SevenNet-0 (machine-learned potential) gives PbTi2SnO6 (P4/mmm) (at 3 GPa) a volume of 12.2 Å³/atom. GGA-PBE gives Hf2GeSiTe2 (P-4m2) (remark: doubtful: it relaxed to a cell whose proportions differ from the given one's by over 8%) a volume of 23.3 Å³/atom. r²SCAN predicts that post-perovskite RhCaO3 has a volume of 11.1 Å³/atom. PET-OMat-S (machine-learned potential) gives Nb2CoAlS2 (Pm) (-1% uniaxial strain along [100]) a volume of 15.4 Å³/atom. rev-vdW-DF2 gives MoW3Se4Te4 (Pm) (uniaxial [100] strain of -1.2%) a volume of 23.0 Å³/atom. rev-vdW-DF2 predicts that Pb4C3Ge (R3m) has a volume of 22.1 Å³/atom. r²SCAN gives ordered GaP0.5Sb0.5 (P-4m2) a volume of 24.4 Å³/atom. MACE-MPA-0 (machine-learned potential) predicts that ordered Al0.5In0.5Sb (P3m1) has a volume of 30.5 Å³/atom. MACE-MPA-0 (machine-learned potential) gives YCeAg2Se4 (C2/m) a volume of 25.1 Å³/atom. EAM (force field) predicts that Cu5W2Ti3 (P3m1) (pressure: 10 GPa) has a volume of 14.1 Å³/atom. GGA-PBE gives GaScYN3 (P3m1) (+1.5% biaxial strain parallel to (0001)) a volume of 12.3 Å³/atom. As measured, HfO2 (P21/c) at ambient pressure has a volume of 11.53 Å³/atom (diffraction). GGA-PBEsol gives hafnia (P42/nmc) (pressure: 10 GPa) a volume of 10.4 Å³/atom. GGA-PBE gives NaBiS2 (R-3m) (-1.5% biaxial strain in the (0001) plane) a volume of 24.0 Å³/atom. MACE-MPA-0 (machine-learned potential) gives Mn3W3B4 (Amm2) a volume of 10.0 Å³/atom. GGA-PBEsol predicts that Ga2Zn2CdO6 (R3m) has a volume of 11.8 Å³/atom. As measured, MoN (P63mc) has a volume of 10.01 Å³/atom (diffraction). optB88-vdW gives MoN (I4/mmm) a volume of 11.8 Å³/atom. Measurements on Sb (R-3m) find a volume of 30.21 Å³/atom (299 K, diffraction). GGA-PBEsol gives rhombohedral Sb (R-3m) a volume of 29.7 Å³/atom. GGA-PBEsol gives Zn4S2SeTe (P3m1) (uniaxial [0001] strain of +3%) a volume of 22.4 Å³/atom. GGA-PBEsol predicts that Al2Ni2CoTi (Amm2) (uniaxial [010] strain of -0.8%) has a volume of 12.2 Å³/atom. GGA-PBEsol gives GaAlNSb (P3m1) a volume of 18.6 Å³/atom. GFN1-xTB (tight binding) gives InGa2As3 (P3m1) a volume of 24.5 Å³/atom. In experiments on unstrained VSrO3 (Pm-3m), the volume is 11.35 Å³/atom (diffraction). GGA-PBEsol gives cubic VSrO3 (+2.4% biaxial strain parallel to (110)) a volume of 11.5 Å³/atom. GGA-PBE predicts that NbTiSi4 (F222) has a volume of 14.5 Å³/atom. MACE-MPA-0 (machine-learned potential) predicts that Co3Ag (Pmmm) has a volume of 12.9 Å³/atom. MACE-MPA-0 (machine-learned potential) predicts that Pb5S2SeTe2 (R3m) has a volume of 33.5 Å³/atom. GGA-PBEsol predicts that ordered TiSi0.5Ge0.5 (P21/m) (-0.5% biaxial strain parallel to (001)) has a volume of 15.0 Å³/atom. Experimentally, unstrained NiV2O6 (P-1) has a volume of 10.88 Å³/atom (diffraction). GGA-PBEsol predicts that NiV2O6 (P-1) (-1% uniaxial strain along [001]) has a volume of 10.4 Å³/atom. GGA-PBEsol predicts that MnMo (P4/mmm) has a volume of 13.0 Å³/atom. GFN1-xTB (tight binding) gives Ga2AlAs3 (Cm) (-0.5% uniaxial strain along [100]) a volume of 23.2 Å³/atom. DFT-LDA predicts that InCr2 (I4/mmm) has a volume of 13.8 Å³/atom. SevenNet-0 (machine-learned potential) gives FeB-type TiSi (Pnma) a volume of 14.9 Å³/atom. PET-OMAD-S (machine-learned potential) predicts that cubic rubidium fluorosilicate (uniaxial [001] strain of +0.5%) has a volume of 16.7 Å³/atom.